Calculated properties

crystal, symmetry, system, method, remark, result, experiment
MgNbCo2, -, "(110) film, about 9 Å thick, with Rh for the outermost Co", PBEsol, -, work function 4.31 eV, -
Mg₃Zn₈Sn, P3m1, -, r²SCAN, -, lattice constant a 5.169 Å; lattice constant c 8.651 Å, -
Ti₂TaSi₆, C222, "Ta-site Nb (Nb_Ta), 1 in 4", r²SCAN, -, density of states within about 0.4 eV of the Fermi level 0.296 states/eV per atom, -
CsRhSeS, R3m, -, LDA, -, calculated band gap 0.77 eV, -
In₄Ga₃Sb₇, I-4m2, -, r²SCAN, -, calculated gap between filled and empty levels 0.062 eV, -
Rb5H3Cl2, C2/m, "(010) surface, 8.7 Å film", r2SCAN+D4, "doubtful: the cells may differ in a second way, such as a distortion that only some of them made, so their differences needn't come from the stated change", surface energy 0.26 J/m², -
InAs, -, "In-site Hf (Hf_In), 1 in 27", r2SCAN+D3(BJ)-ATM, -, calculated widest gap near the Fermi level 0.295 eV; calculated gap between filled and empty levels 0.000 eV, "undoped InAs (F-43m): band gap = 0.41 eV (12 K, photoluminescence)"
ordered W₀.₅Mo₀.₅S₁.₅Se₀.₅, P-3m1, "Se-site As (As_Se), 1 in 6", r2SCAN+D3(BJ)-ATM, doubtful, net spin moment of the cell 0.309 μB; largest spin moment on one atom 0.059 μB, -